| Compound | Symmetry | System | experiment | Method | Remark | Result |
|---|---|---|---|---|---|---|
| BiCaBaBr | R-3m | neutral Ca-on-Bi antisite defect (Ca_{Bi}), 32-atom supercell | - | HISS | - | calculated widest gap near the Fermi level 0.666 eV; calculated gap between filled and empty levels 0.666 eV; net spin moment of the cell 1 μB; largest spin moment on one atom 0.200 μB |
| MnY2S4 | I4_1/amd | substitutional In on the Y site (In_{Y}), substituted fraction x = 1/8 | - | HSE06 hybrid DFT | - | calculated widest gap near the Fermi level 2.368 eV; calculated gap between filled and empty levels 2.368 eV; net spin moment of the cell 20 μB; largest spin moment on one atom 4.535 μB |
| tetragonal GeO2 | - | substitutional Ta on the Ge site (Ta_{Ge}), substituted fraction x = 1/16 | undoped GeO2 (rutile, P42/mnm): band gap 4.68 eV (10 K, optical absorption) | HSE06 hybrid DFT | - | calculated widest gap near the Fermi level 3.667 eV; calculated gap between filled and empty levels 0.000 eV |
| Ga2AlN3 | P31m | Si substituting for Ga (site 1 of 2), 1 in 12 | Ga2AlN3 (alloy, P63mc): band gap 4.09 eV (film, photoluminescence peak) | DFT (PBEsol) | - | calculated widest gap near the Fermi level 2.587 eV; calculated gap between filled and empty levels 0.000 eV |
| H4MnO2Cl2 | C2/m | substitutional S on the Cl site (S_{Cl}), substituted fraction x = 1/8 | - | DFT (PBEsol) | not the ground state; doubtful: the cell isn't fully relaxed | calculated widest gap near the Fermi level 0.392 eV; calculated gap between filled and empty levels 0.182 eV |
| ordered In0.625Ga0.375Se0.5S0.5 | P1 | substitutional Sb on the Se site (Sb_{Se}) (site 2 of 4), substituted fraction x = 1/8 | - | PBE0 | doubtful: the run may have ended in a false, metastable or unconverged electronic or spin state | calculated widest gap near the Fermi level 0.455 eV; calculated gap between filled and empty levels 0.000 eV; net spin moment of the cell 0.500 μB; largest spin moment on one atom 0.187 μB |
| Sc3InN4 | Cmmm | neutral In-on-Sc antisite (site 3 of 3), 32-atom cell | - | CAM-B3LYP | - | calculated widest gap near the Fermi level 5.037 eV; calculated gap between filled and empty levels 5.037 eV |
| V2Ba2O7 | P-1 | substitutional Ti on the vanadium site (Ti_{V}) (5-fold site), substituted fraction x = 1/8 | - | r2SCAN meta-GGA | doubtful: the cell isn't fully relaxed | calculated widest gap near the Fermi level 2.158 eV; calculated gap between filled and empty levels 0.991 eV |
| ordered Ga0.75Al0.25P0.875Sb0.125 | P1 | substitutional Zn on the Al site (Zn_{Al}) (next to 2 P and 2 Sb), substituted fraction x = 1/4 | - | r2SCAN meta-GGA | doubtful | calculated widest gap near the Fermi level 0.599 eV |
| TiO2-II | - | substitutional Sb on the Ti site (Sb_{Ti}), substituted fraction x = 1/16 | TiO2 (Pbcn): optical gap 3.18 eV (nanostructure, roughly, taken as an indirect gap, at an unstated temperature, by EELS and diffuse reflectance, on a nanocrystalline powder) | DFT (PBEsol) | - | calculated widest gap near the Fermi level 2.397 eV; calculated gap between filled and empty levels 0.000 eV |
| Cs2SeS2 | Cmc2_1 | - | - | DFT-LDA | - | calculated widest gap near the Fermi level 0.991 eV; calculated gap between filled and empty levels 0.991 eV |
| Sn2TiO4 | P42/mbc | Ir substituting for Sn, 1 in 8 | Sn2TiO4 (P42/mbc): optical gap 1.5 eV (roughly, the onset of the photovoltage, at an unstated temperature, by surface photovoltage spectroscopy, on a powder) | DD-RSH-CAM | - | calculated widest gap near the Fermi level 2.335 eV; calculated gap between filled and empty levels 2.335 eV; net spin moment of the cell 1 μB; largest spin moment on one atom 0.801 μB |
| ScOI | - | N substituting for O (site 2 of 2) in a sheet, 1 in 8 | - | DFT-LDA | - | calculated widest gap near the Fermi level 2.099 eV; calculated gap between filled and empty levels 0.000 eV |
| ordered Sn0.5Ge0.5Se2 | P-42c | neutral Se vacancy defect (Vac_{Se}), 24-atom supercell | - | HSE06 hybrid DFT | - | calculated widest gap near the Fermi level 1.370 eV; calculated gap between filled and empty levels 1.370 eV |
| ScAlN2 | C2/m | Sn substituting for Al (site 3 of 3), 1 in 8 | - | LAK | - | calculated widest gap near the Fermi level 1.616 eV; calculated gap between filled and empty levels 0.000 eV |
| Ga6InP5As2 | R3m | neutral Ga vacancy defect (Vac_{Ga}) (site 3 of 6), 42-atom supercell | - | DFT (PBEsol) | doubtful: the moment doesn't fit the electron count, so bands are partly filled on this k-mesh | calculated widest gap near the Fermi level 0.258 eV; calculated gap between filled and empty levels 0.000 eV |
| BaGe2As2 | P42mc | - | - | HSE06 hybrid DFT | - | calculated widest gap near the Fermi level 0.758 eV; calculated gap between filled and empty levels 0.758 eV |
| HgScRbF6 | P312 | substitutional O on the F site (O_{F}), O doping level: 16.7% | - | HSE06 hybrid DFT | - | calculated widest gap near the Fermi level 3.244 eV; calculated gap between filled and empty levels 3.244 eV; net spin moment of the cell 1 μB; largest spin moment on one atom 0.889 μB |
| SiC2N4 | Pn-3m | Sn substituting for Si, 12.5% Sn | - | HSE06 hybrid DFT | doubtful: the cell isn't fully relaxed | calculated widest gap near the Fermi level 4.726 eV; calculated gap between filled and empty levels 4.726 eV |
| ordered Ga0.75Al0.25P0.75As0.25 | Pm | - | - | HSE06 hybrid DFT | - | calculated widest gap near the Fermi level 1.986 eV; calculated gap between filled and empty levels 1.986 eV |
| ordered InTe0.125S0.25Se0.625 | - | neutral Se-on-S antisite defect (Se_{S}) (site 2 of 2) in a sheet, 32-atom supercell | - | HISS | - | calculated widest gap near the Fermi level 2.600 eV; calculated gap between filled and empty levels 2.600 eV |
| Ga2In4P5As | Pm | - | - | r2SCAN meta-GGA | - | calculated widest gap near the Fermi level 0.939 eV; calculated gap between filled and empty levels 0.939 eV |
| wurtz-stannite CdCu2SiS4 | - | substitutional Ge on the Cu site (Ge_{Cu}), substituted fraction x = 1/8 | undoped CdCu2SiS4 (wurtz-stannite, Pmn21): band gap 2.45 eV (300 K, indirect) | DD-r2SCANH | doubtful | calculated widest gap near the Fermi level 1.091 eV |
| IrPTe | Pbca | - | - | DFT (PBEsol) | - | calculated widest gap near the Fermi level 0.823 eV; calculated gap between filled and empty levels 0.823 eV |